Simulation summary

According to r²SCAN, NiFe (No. 99) has a density of states within about 0.2 eV of the Fermi level of 0.739 states/eV per atom, a spin polarisation near the Fermi level of -61.34 % and a largest spin moment on one atom of 3.108 μB. Experiment gives Fe0.5Ni0.5 (alloy, Fm-3m) an ordered moment of 2.6 μB (for Fe, neutron diffraction and magnetometry).
According to r²SCAN, B1 YSe (-1.2% biaxial strain parallel to (001)) has a density of states within about 0.2 eV of the Fermi level of 0.476 states/eV per atom, a mean Fermi velocity of 8.694 10⁵ m/s, an energy relative to the unstrained cell of 5.004 meV/atom and a mean in-plane stress, positive in tension of -2.872 GPa.
At the PBE+D3(BJ) level, TiMoS₄ (No. 187) (+1.5% strain along the [11̄00] axis, no transverse cell relaxation) (remark: doubtful: the average over energy may be far from the value at the Fermi level itself, and can even change the other way) shows a density of states within about 0.2 eV of the Fermi level of 0.210 states/eV per atom.
At the r²SCAN level, Sn2CSi (P3m1) (+2.4% uniaxial strain along [0001], other dimensions held) shows a density of states within about 0.2 eV of the Fermi level of 0.158 states/eV per atom and a mean Fermi velocity of 3.653 10⁵ m/s.
According to DFT-LDA, a sheet of ZrSnS₂Se₂ (biaxially strained in plane by -1.2%) has a density of states within about 0.2 eV of the Fermi level of 0.164 states/eV per atom.
According to r²SCAN+rVV10, PdSi (P213) has a density of states within about 0.2 eV of the Fermi level of 0.300 states/eV per atom.
At the DFT-LDA level, Ir₄GeSi (No. 187) (pressure: 2.5 GPa) shows a density of states within about 0.2 eV of the Fermi level of 0.492 states/eV per atom.
At the GGA-PBEsol level, CeAg2Si2 (I4/mmm) (remark: doubtful) shows a density of states within about 0.2 eV of the Fermi level of 1.322 states/eV per atom and a spin polarisation near the Fermi level of 71.82 %.
According to TPSS, TiNi₃Si₃Ge (No. 6) has a density of states within about 0.2 eV of the Fermi level of 0.573 states/eV per atom.
According to GGA-PBE, Zn2Sn2C3 (R3m) (on the lattice of Zn2Ge2C3) has a density of states within about 0.2 eV of the Fermi level of 0.152 states/eV per atom.
At the GGA-PBE level, IrCo (No. 166) (+0.8% [112̄0] uniaxial strain) (remark: not the ground state) shows a density of states within about 0.2 eV of the Fermi level of 1.427 states/eV per atom, a mean Fermi velocity of 3.823 10⁵ m/s, a spin polarisation near the Fermi level of -13.30 %, a largest spin moment on one atom of 1.530 μB, an energy relative to the unstrained cell of 1.038 meV/atom and a uniaxial stress, positive in tension of 3.293 GPa.
At the rev-vdW-DF2 level, GeSe (No. 194) shows a density of states within about 0.2 eV of the Fermi level of 0.137 states/eV per atom and an energy relative to the R3m structure of 84.69 meV/atom.
At the GGA-PBE level, L12 FePd₃ (+1.6% biaxial strain parallel to (110)) shows a density of states within about 0.2 eV of the Fermi level of 0.848 states/eV per atom, a mean Fermi velocity of 3.066 10⁵ m/s, a spin polarisation near the Fermi level of -46.67 %, a largest spin moment on one atom of 3.320 μB, an energy relative to the unstrained cell of 7.227 meV/atom and a mean in-plane stress, positive in tension of 4.481 GPa. Experiment gives unstrained FePd3 (ordered AuCu3 type, Pm-3m) an ordered moment of 2.73 μB (for Fe).
At the r²SCAN level, Tl₄AsF (No. 166) (remark: doubtful) shows a density of states within about 0.2 eV of the Fermi level of 0.324 states/eV per atom.
At the r²SCAN level, RuMoN (P4/nmm) (on the lattice of TaMoN) shows a density of states within about 0.2 eV of the Fermi level of 0.857 states/eV per atom.
At the GGA-PBEsol level, ZrTi₂CoSi₄ (No. 6) shows a density of states within about 0.2 eV of the Fermi level of 0.597 states/eV per atom.
At the GGA-PBE level, EuIr₂Ge₂ (No. 139) (remark: doubtful) shows a density of states within about 0.2 eV of the Fermi level of 0.746 states/eV per atom and a spin polarisation near the Fermi level of 57.18 %.
According to GGA-PBE, LuYZrTa (No. 25) (pressure: 2 GPa) has a density of states within about 0.2 eV of the Fermi level of 1.012 states/eV per atom and a mean Fermi velocity of 2.481 10⁵ m/s.
According to PBE+D3(BJ), Li2AuSn (F-43m) has a density of states within about 0.2 eV of the Fermi level of 0.245 states/eV per atom and a mean Fermi velocity of 10.75 10⁵ m/s.
According to r²SCAN, NbPtSe4 (C2/m) has a density of states within about 0.2 eV of the Fermi level of 0.595 states/eV per atom.
According to r²SCAN, TaPbSe₂ (No. 187) (-3% strain along the [112̄0] axis, no transverse cell relaxation) has a density of states within about 0.2 eV of the Fermi level of 0.389 states/eV per atom, a mean Fermi velocity of 5.465 10⁵ m/s and a uniaxial stress, positive in tension of -4.425 GPa.
At the GGA-PBE level, TiSi (No. 65) (pressure: 2.5 GPa) shows a density of states within about 0.2 eV of the Fermi level of 0.551 states/eV per atom.
At the TPSS level, In2TeSe (P4/mmm) (at 1.5 GPa) (remark: doubtful: the k-mesh, or the interpolation on it, may be too coarse) shows a density of states within about 0.2 eV of the Fermi level of 0.510 states/eV per atom and a mean Fermi velocity of 6.557 10⁵ m/s.
At the PBE+D3(BJ) level, AuAg (No. 194) shows a density of states within about 0.2 eV of the Fermi level of 0.273 states/eV per atom.
At the GGA-PBEsol level, PtPd (No. 166) (using the FePd cell parameters) shows a density of states within about 0.2 eV of the Fermi level of 1.638 states/eV per atom and a mean Fermi velocity of 3.865 10⁵ m/s.
According to DFT-LDA, La3Tl (Pm-3m) (+2.4% biaxial strain in the (001) plane, other dimensions held) has a density of states within about 0.2 eV of the Fermi level of 1.502 states/eV per atom and a mean Fermi velocity of 2.543 10⁵ m/s.
According to PW91, TaW (Cmme) has a density of states within about 0.2 eV of the Fermi level of 0.704 states/eV per atom and a mean Fermi velocity of 5.755 10⁵ m/s.
At the r²SCAN+D3(BJ) level, SnBiBr (No. 156) (remark: doubtful) shows a density of states within about 0.2 eV of the Fermi level of 0.270 states/eV per atom.
At the DFT-LDA level, body-centered cubic Ti (pressure: 5 GPa) shows a density of states within about 0.2 eV of the Fermi level of 1.902 states/eV per atom and a mean Fermi velocity of 3.465 10⁵ m/s.
At the GGA-PBE level, In2GaNAs2 (P3m1) shows a density of states within about 0.2 eV of the Fermi level of 0.170 states/eV per atom.
According to DFT-LDA, 1T-TiSe₂ (-2.4% biaxial strain parallel to (0001)) has a density of states within about 0.2 eV of the Fermi level of 0.329 states/eV per atom, a mean Fermi velocity of 4.826 10⁵ m/s, an energy relative to the unstrained cell of 11.10 meV/atom and a mean in-plane stress, positive in tension of -3.776 GPa.
According to GGA-PBE, SbAlNP (R3m) has a density of states within about 0.2 eV of the Fermi level of 0.229 states/eV per atom and a mean Fermi velocity of 12.59 10⁵ m/s.